Simulation summary

TiTaMoB6 [P-6m2] was studied in r2SCAN meta-GGA, where its total magnetic moment per atom equals 0.00 Bohr magnetons per atom.
YCo3B2 [P6/mmm] was studied in r2SCAN meta-GGA, where its total magnetic moment per atom equals 0.00 Bohr magnetons per atom.
NdTmS3 [Cmcm] was studied in r2SCAN meta-GGA (remark: 4f moments left out), where its total magnetic moment per atom equals 0.00 Bohr magnetons per atom.
Re2PI3 [P21] was studied in r2SCAN+rVV10, where its total magnetic moment per atom equals 0.00 Bohr magnetons per atom.
LaAgSi [P63/mmc] was studied in r2SCAN meta-GGA, where its total magnetic moment per atom equals 0.00 Bohr magnetons per atom.
Within r2SCAN+rVV10, Mg4AsCl5 [Cmmm] is found to have a total magnetic moment per atom of 0.00 Bohr magnetons per atom.
Li3Pd2H3 [I4/mmm] was studied in r2SCAN meta-GGA, where its total magnetic moment per atom equals 0.00 Bohr magnetons per atom.
ZrWRu2P2 [P21/m] was studied in DFT (PBEsol), where its total magnetic moment per atom equals 0.00 Bohr magnetons per atom.
Within r2SCAN meta-GGA, CaTbAl6 [P-6m2] (remark: 4f moments left out) is found to have a total magnetic moment per atom of 0.00 Bohr magnetons per atom.
Within DFT (PBE), BaSn [Cmcm] is found to have a total magnetic moment per atom of 0.00 Bohr magnetons per atom.
LiInMo2O8 [C2/c] was studied in DFT (PBEsol), where its total magnetic moment per atom equals 0.00 Bohr magnetons per atom.
Within r2SCAN meta-GGA, NdGaSi [I41md] (remark: 4f moments left out) is found to have a total magnetic moment per atom of 0.00 Bohr magnetons per atom. As measured, NdGaSi (tetragonal alpha-ThSi2 type, Ga/Si disordered, I41/amd) has a saturation moment per atom of 0.9667 μB (single crystal, 2 K, VSM magnetisation).
LuCuO2 [R-3m] was studied in r2SCAN meta-GGA, where its total magnetic moment per atom equals 0.00 Bohr magnetons per atom.
Within r2SCAN meta-GGA, Ca4AuSi3 [Amm2] is found to have a total magnetic moment per atom of 0.00 Bohr magnetons per atom.
Within DFT (PBE), BaGdSb [I4/mmm] is found to have a total magnetic moment per atom of 2.62 Bohr magnetons per atom.
CaLa2Ir2 [Cmmm] was studied in r2SCAN+rVV10, where its total magnetic moment per atom equals 0.07 Bohr magnetons per atom.
Ta2VB6 [R-3m] was studied in r2SCAN meta-GGA, where its total magnetic moment per atom equals 0.00 Bohr magnetons per atom.
Li2Er8H8S9 [P63/mmc] was studied in r2SCAN meta-GGA (remark: 4f moments left out), where its total magnetic moment per atom equals 0.00 Bohr magnetons per atom.
GdNiAl [P-62m] was studied in r2SCAN meta-GGA (remark: the magnetic order is undecided), where its total magnetic moment per atom equals 2.45 Bohr magnetons per atom.
LiBa2Ir3 [R-3m] was studied in DFT (PBE), where its total magnetic moment per atom equals 0.00 Bohr magnetons per atom.
AgPo2I [P21/c] was studied in r2SCAN+rVV10, where its total magnetic moment per atom equals 0.00 Bohr magnetons per atom.
Within r2SCAN meta-GGA, Nb2TcRhAs2 [P21/m] is found to have a total magnetic moment per atom of 0.00 Bohr magnetons per atom.
Within r2SCAN+rVV10, ZnInAlSe4 [R3m] is found to have a total magnetic moment per atom of 0.00 Bohr magnetons per atom.
CsLiLu2O4 [R3m] was studied in r2SCAN meta-GGA, where its total magnetic moment per atom equals 0.00 Bohr magnetons per atom.
Within r2SCAN meta-GGA, LaPd2 [Fd-3m] is found to have a total magnetic moment per atom of 0.00 Bohr magnetons per atom.
Within r2SCAN meta-GGA, BaYS2 [Fd-3m] is found to have a total magnetic moment per atom of 0.00 Bohr magnetons per atom.
Within r2SCAN meta-GGA, CdPbP14 [Pnma] is found to have a total magnetic moment per atom of 0.00 Bohr magnetons per atom.
Within r2SCAN+rVV10, CsI2Br [Pnma] is found to have a total magnetic moment per atom of 0.00 Bohr magnetons per atom.
Rb2PdAs2 [Cmcm] was studied in r2SCAN+rVV10, where its total magnetic moment per atom equals 0.00 Bohr magnetons per atom.
La2SbI2 [P-3m1] was studied in vdW-DF-cx, where its total magnetic moment per atom equals 0.00 Bohr magnetons per atom.
Within r2SCAN+rVV10, Be2Al3As3I4 [C2221] is found to have a total magnetic moment per atom of 0.00 Bohr magnetons per atom.
Rb4Au7Sn2 [R-3m] was studied in DFT (PBE), where its total magnetic moment per atom equals 0.00 Bohr magnetons per atom.